First-principles data

Calculations on Ga<sub>2</sub>AgLa<sub>4</sub> [R-3m] with r²SCAN yield a J<sub>s</sub> of 0.053 T and a spin polarization ratio at the Fermi level of 15 %.
Calculations on Ga<sub>3</sub>Pt<sub>2</sub>Ti<sub>3</sub> [P-62m] with r²SCAN yield a J<sub>s</sub> of 0.031 T and a spin polarization ratio at the Fermi level of 2 %.
Calculations on In<sub>2</sub>CuS<sub>4</sub> [I-4] with r²SCAN yield a J<sub>s</sub> of 0.058 T and a spin polarization ratio at the Fermi level of -59 %.
Calculations on NpRhBaS<sub>3</sub> [P2<sub>1</sub>/m] with r²SCAN yield a J<sub>s</sub> of 0.26 T and a spin polarization ratio at the Fermi level of 50 %.
With r²SCAN, we obtain for La4Ag2N [C2/m] a J<sub>s</sub> of 0.058 T and a spin polarization ratio at the Fermi level of -15 %.
Calculations on Ga<sub>2</sub>CoMg<sub>6</sub> [Imm2] with r²SCAN yield a J<sub>s</sub> of 0.067 T and a spin polarization ratio at the Fermi level of -9 %.
With r2SCAN+rVV10, we obtain for Sc<sub>3</sub>MnTl<sub>4</sub>Se<sub>8</sub> [R-3m] a J<sub>s</sub> of 0.13 T and a spin polarization ratio at the Fermi level of 72 %.
With r²SCAN, we obtain for CoNi5Rh4 [C2/m] a J<sub>s</sub> of 0.95 T and a spin polarization ratio at the Fermi level of -54 %.
Calculations on VRbCs<sub>2</sub>F<sub>6</sub> [R-3m] with r2SCAN+U yield a J<sub>s</sub> of 0.12 T.
With r²SCAN, we obtain for CoFe<sub>2</sub>B<sub>2</sub> [P4/mbm] a J<sub>s</sub> of 1.68 T and a spin polarization ratio at the Fermi level of -45 %.
Calculations on Rb<sub>4</sub>KPu<sub>3</sub>O<sub>12</sub> [Im-3m] with r²SCAN yield a J<sub>s</sub> of 0.10 T.
With r2SCAN+U, we obtain for MnBaRbO<sub>4</sub> [Pnma] a J<sub>s</sub> of 0.19 T.
With r²SCAN, we obtain for FeCo2Ga4 [I4/mmm] a J<sub>s</sub> of 0.028 T and a spin polarization ratio at the Fermi level of -64 %.
Calculations on Al<sub>3</sub>BaBr<sub>12</sub> [R3c] with r2SCAN+rVV10 yield a J<sub>s</sub> of 0.018 T and a spin polarization ratio at the Fermi level of -85 %.
Calculations on NpNa<sub>2</sub>RbCl<sub>6</sub> [R3] with r2SCAN+rVV10 yield a J<sub>s</sub> of 0.16 T.
Calculations on MgSr<sub>4</sub> [I4/mmm] with r²SCAN yield a J<sub>s</sub> of 0.020 T and a spin polarization ratio at the Fermi level of -15 %.
When RbCrS2O8 (P-3) is measured, the saturation moment per atom is 0.25 μB (powder, 1.8 K, magnetisation against field). With r2SCAN+U, we obtain for RbCrS<sub>2</sub>O<sub>8</sub> [P-3] a J<sub>s</sub> of 0.21 T.
With r2SCAN+U, we obtain for La12Ni6O25 [C222] a J<sub>s</sub> of 0.071 T and a spin polarization ratio at the Fermi level of 25 %.
With r²SCAN, we obtain for RhCo<sub>2</sub>FeN [P4/mmm] a J<sub>s</sub> of 1.61 T and a spin polarization ratio at the Fermi level of -72 %.
With r2SCAN+U, we obtain for PuCsCl<sub>5</sub> [Immm] a J<sub>s</sub> of 0.19 T.
With r²SCAN, we obtain for Ga<sub>4</sub>Eu<sub>3</sub>Ge<sub>6</sub> [C2/m] a J<sub>s</sub> of 0.86 T and a spin polarization ratio at the Fermi level of 49 %.
With r²SCAN, we obtain for Nb3Cr2Mn7 [R-3m] a J<sub>s</sub> of 0.57 T and a spin polarization ratio at the Fermi level of 61 %.
Calculations on SnPuCl<sub>5</sub> [P2<sub>1</sub>/m] with r2SCAN+rVV10 yield a J<sub>s</sub> of 0.30 T.
Calculations on TlCa2PuBr8 [P2/m] with r2SCAN+rVV10 yield a J<sub>s</sub> of 0.14 T.